DFT results

[r2SCAN meta-GGA] hawleyite (CdS): net moment = 0.00 μB per atom
[r2SCAN meta-GGA] W4B (No. 115): density = 18.11 g/cm³, energy above competing phases = 11 meV/atom, cohesive energy = 7.76 eV/atom, states at Fermi level = 0.34 per eV per atom
[r²SCAN+rVV10] Al2HfTe5 (No. 12): density = 5.61 g/cm³, energy above competing phases = 23 meV/atom, cohesive energy = 4.01 eV/atom, states at Fermi level = 0.10 per eV per atom
[diffusion Monte Carlo on cohesion (with LDA's fixed nodes, against r²SCAN+rVV10)] SbSeI (No. 62): correction by diffusion Monte Carlo to the cohesive energy = -0.16 eV per atom
[r²SCAN+U] Sr3VO5 (C2/m): largest atomic moment = 0.76 μB, magnetisation = 0.00 T, lead of parallel spins over the best other order = -13 meV per magnetic atom
[the RPA on formation and cohesion (on r²SCAN's orbitals)] CuZrS2 (No. 156): cohesive energy by the RPA = 4.82 eV per atom
[GGA-PBEsol] FeCuAlGe (F-43m): bulk modulus = 144 GPa
[HSE06 hybrid DFT] CoFeO3 (No. 148): theoretical least direct gap = 3.42 eV
[HSE06 hybrid DFT] Be3WN4 (P-43m): theoretical least direct gap = 4.46 eV
[r²SCAN+D4] Bi2GeTe4 (No. 166), (0001) surface plane: ionization potential = 5.37 eV
[r2SCAN meta-GGA] HfMo3O6 (No. 10): energy of formation = -2.31 eV per atom
[r2SCAN meta-GGA] cubic Laves phase CaNi2, (100) surface plane: surface energy = 1.26 J/m²
[r²SCAN+rVV10] BaScInTe4 (No. 82): volume = 38.0 Å³ per atom
[r2SCAN meta-GGA] BaSn2AsN (No. 2): volume = 33.4 Å³ per atom
[r2SCAN meta-GGA] β-Mn3Al9Si: largest atomic moment = 1.95 μB, magnetisation = 0.33 T, size of the spin polarisation at Fermi level = 5 %, lead of parallel spins over the best other order = 7.1 meV per magnetic atom
[r²SCAN+U+rVV10] PbTiO2 (No. 63): energy of formation = -2.42 eV per atom
[r²SCAN+U] LiCu3O4 (No. 12): bulk modulus = 112 GPa
[vdW-DF3-opt2] YBiOS2 (No. 129): density = 5.89 g/cm³, energy above competing phases = 63 meV/atom
[r²SCAN+U] NiGeWO6 (No. 14) (remark: the magnetic order is undecided): net moment = 0.00 μB per atom
[r2SCAN meta-GGA] Y3Rh2Sb3 (No. 166): density = 7.30 g/cm³, cohesive energy = 4.94 eV/atom, states at Fermi level = 0.428 per eV per atom
[r²SCAN+rVV10] ZnAl2GeSe6 (No. 9): density = 4.14 g/cm³, energy above competing phases = 70 meV/atom, cohesive energy = 3.65 eV/atom
[r²SCAN+U] Mn4SiO10 (No. 136): volume = 8.9 Å³ per atom
[r²SCAN+rVV10] Rh3SbTe5 (Pm): density = 8.41 g/cm³, energy above competing phases = 5 meV/atom, cohesive energy = 4.15 eV/atom, states at Fermi level = 0.18 per eV per atom
[r2SCAN meta-GGA] Mn2B (Cmcm): volume = 10.1 Å³ per atom [experimental value: Mn2B (I4/mcm): volume 9.29 Å³/atom (diffraction)]